{"formula": "InGa3N3As", "sg": "Amm2", "xc": "r2SCAN+D3(BJ)-ATM", "volume [Å³ per atom]": 14.8}
{"formula": "ordered PdGe0.25Si0.75", "sg": "Pm", "xc": "r2SCAN", "density of states within about 0.2 eV of the Fermi level [states/eV per atom]": 0.278}
{"formula": "4H-ZnS", "sg": "P63mc", "case": "started as P63mc (form 2)", "xc": "HSE06@PBE", "computed band gap [eV]": 3.18, "measured": "band gap 3.85 eV (4H)"}
{"formula": "VReS3Te", "sg": "P3m1", "case": "on the lattice of MoReS3Te", "xc": "vdW-DF-cx", "density of states within about 0.2 eV of the Fermi level [states/eV per atom]": 0.725, "spin polarisation near the Fermi level [%]": -24.53, "largest spin moment on one atom [μB]": 0.616}
{"formula": "Hf2ZrTiN4 (hafnium zirconium titanium nitride)", "sg": "Cmmm", "case": "+3.6% shear strain between [001] and [010]", "xc": "PBE", "density of states within about 0.2 eV of the Fermi level [states/eV per atom]": 0.373, "energy relative to the unstrained cell [meV/atom]": 6.049, "shear stress [GPa]": 4.728}
{"formula": "CoNiSi2 (cobalt nickel silicide)", "sg": "Pmm2", "case": "+1.5% shear strain between [001] and [010]", "xc": "LDA", "density of states within about 0.2 eV of the Fermi level [states/eV per atom]": 0.452, "mean Fermi velocity [10⁵ m/s]": 3.360, "largest spin moment on one atom [μB]": 0.000, "energy relative to the unstrained cell [meV/atom]": 1.215, "shear stress [GPa]": 2.375}
{"formula": "KF (potassium fluoride)", "sg": "Fm-3m", "xc": "LDA", "volume [Å³ per atom]": 17.0, "measured": "volume 19.11 Å³/atom (diffraction)"}
{"formula": "KLiO8I2", "sg": "R-3m", "xc": "PBE", "mean electron effective mass [electron masses]": 0.58}